Highest zone-center phonon (calculated without LO-TO splitting), by material and method

wolframite-type NiMoO4 (P2/c): calculated: PBEsol+U 858 cm⁻¹; r2SCAN+U 865 cm⁻¹ | experiment: 852 cm⁻¹ (polycrystal, 295 K, Raman spectroscopy)
Ca2CuO2Cl2 (I4/mmm): calculated: DFT-r2SCAN 630 cm⁻¹ | experiment: 612.4 cm⁻¹ (powder, infrared absorption)
cubic perovskite SrFeO3 (Pm-3m): calculated: DFT-r2SCAN 535.9 cm⁻¹; SevenNet-0 (machine-learned potential) 462.2 cm⁻¹; SOGGA 545.8 cm⁻¹; vdW-DF 486.6 cm⁻¹; DFT-HSE06 534.4 cm⁻¹; PET-OMat-S (machine-learned potential) 522.1 cm⁻¹; MACE-MPA-0 (machine-learned potential) 409.8 cm⁻¹; DFT-PBEsol 538.4 cm⁻¹ | experiment: 559 cm⁻¹ (cubic perovskite, 300 K, far-infrared ellipsometry)
Cd(IO3)2 (P212121): calculated: r2SCAN+D4 788 cm⁻¹ | experiment: 813 cm⁻¹ (powder, 35 K, infrared absorbance)
K2SiF6 (Fm-3m): calculated: DFT (LDA) 747.4 cm⁻¹ | experiment: 740 cm⁻¹ (powder, infrared absorption in Nujol mull); 722 cm⁻¹ (cubic, powder, infrared and INS)
cubic perovskite KZnF3 (Pm-3m): calculated: DFT-PBE 376 cm⁻¹; PBEsol+D3(BJ) 443 cm⁻¹; DFT-r2SCAN 425.4 cm⁻¹ | experiment: 408.1 cm⁻¹ (single crystal, infrared reflectivity at room temperature); 440 cm⁻¹ (cubic perovskite, highest of three infrared-active f1u modes, infrared absorption)
WCl6 (R-3): calculated: rVV10 386.3 cm⁻¹; HSE06+D3 418 cm⁻¹; rev-vdW-DF2 397.3 cm⁻¹; r2SCAN+D3(BJ) 409.7 cm⁻¹; PET-OMAD-S+D3(BJ) (machine-learned potential) 404.5 cm⁻¹ | experiment: 409 cm⁻¹ (powder, 295 K, FT-Raman)
SrAlGeH (P3m1): calculated: DFT-r2SCAN 1303 cm⁻¹; PET-MAD-S 1.6 (machine-learned potential) 1277 cm⁻¹; rev-vdW-DF2 1208 cm⁻¹; DFT (LDA) 1231 cm⁻¹; DFT-PBEsol 1208 cm⁻¹; SevenNet-0 (machine-learned potential) 1001 cm⁻¹ | experiment: 1220 cm⁻¹ (powder, FT-IR absorption in a KBr pellet); 1250 cm⁻¹ (powder, infrared and inelastic neutron scattering)
YInO3 (P63cm): calculated: r2SCANh 652 cm⁻¹; DFT-r2SCAN 640 cm⁻¹ | experiment: 611 cm⁻¹ (powder, 295 K, Raman)
AgSb2F12 (P-1): calculated: r2SCAN+rVV10 700 cm⁻¹ | experiment: 718 cm⁻¹ (Raman spectroscopy)
CrSi2 (P6422): calculated: DFT (LDA) 487.7 cm⁻¹; DFT-PBE 465.9 cm⁻¹; PET-OMAD-S (machine-learned potential) 467.8 cm⁻¹; DFT-HSE06 511.1 cm⁻¹; DFT-r2SCAN 491.2 cm⁻¹; SevenNet-0 (machine-learned potential) 356.7 cm⁻¹; DFT-PBEsol 483.3 cm⁻¹; PET-MAD-S 1.6 (machine-learned potential) 471 cm⁻¹ | experiment: 456 cm⁻¹ (the highest Raman-active mode, at 295 K, by Raman spectroscopy, on a single crystal)
ThCr2Si2-type LaCo2P2 (I4/mmm): calculated: DFT-PBEsol 385.6 cm⁻¹; MACE-MPA-0 (machine-learned potential) 351.4 cm⁻¹; DFT-r2SCAN 374.1 cm⁻¹ | experiment: 347.6 cm⁻¹ (single crystal, Raman)
CaCu3Ti4O12 (Im-3): calculated: DFT-r2SCAN 731 cm⁻¹ | experiment: 761 cm⁻¹ (powder, Raman scattering at room temperature); 763.6 cm⁻¹ (powder, Raman scattering)
huntite-type YAl3(BO3)4: calculated: r2SCANh 1367 cm⁻¹; DFT-r2SCAN 1351 cm⁻¹ | experiment: 1353 cm⁻¹ (powder, IR absorption in KBr)
Sr2ZnSi2O7 (P-421m): calculated: r2SCAN0 1041 cm⁻¹; DFT-r2SCAN 1008 cm⁻¹ | experiment: 1007 cm⁻¹ (powder, FT-IR absorption in KBr discs)
rock-salt BaS: calculated: DFT (LDA) 153.5 cm⁻¹; PW91 138.9 cm⁻¹; DFT-PBE 136.8 cm⁻¹; r2SCAN+rVV10 152 cm⁻¹; PBE+D3 142.1 cm⁻¹; PET-OMat-S+D3(BJ) (machine-learned potential) 146.5 cm⁻¹; DFT-r2SCAN 146.5 cm⁻¹; DFT-PBEsol 146.5 cm⁻¹ | experiment: 150 cm⁻¹ (infrared reflection TO mode)